Computed values

2H-CuGaO2 in P63/mmc, +0.8% biaxial strain in the (0001) plane | PBE | volume: 12 Å³ per atom; vs measured: unstrained CuGaO2 (R-3m): volume 11.32 Å³/atom (diffraction)
SrMg2 Laves phase | PBE | volume: 31 Å³ per atom; vs measured: volume 31.40 Å³/atom (diffraction)
rock-salt titanium nitride in #225 | PBE | volume: 10 Å³ per atom; vs measured: volume 9.49 Å³/atom (diffraction)
TiCo6Ge6 (titanium cobalt germanide) in #191, -3.6% (11-20) biaxial strain | CHGNet 0.3.0 (machine-learned potential) | volume: 13 Å³ per atom